ZrNi2Si2 (space group I4/mmm), -0.75% uniaxial strain along [001] by r2SCAN meta-GGA => lattice constant a 3.761 angstrom, cell length c 9.569 angstrom, ρ_calc 6.496 g/cm^3, average nearest-neighbor distance 2.379 angstrom, shortest bond length from Zr to its first coordination sphere 2.901 angstrom, longest center-to-vertex distance in the Zr coordination polyhedron 3.043 angstrom [measured: unstrained ZrNi2Si2 (I4/mmm): a = 3.75, c = 9.68 Å (diffraction)]
AlGa2ScN4 (space group Pmm2, orthorhombic), uniaxial [100] strain of +1% by r2SCAN meta-GGA => lattice constant a 3.256 angstrom, b lattice parameter 6.556 angstrom, cell length c 4.477 angstrom, ρ_calc 4.646 g/cm^3, average nearest-neighbor distance 1.941 angstrom, shortest bond length from Al to its first coordination sphere 1.877 angstrom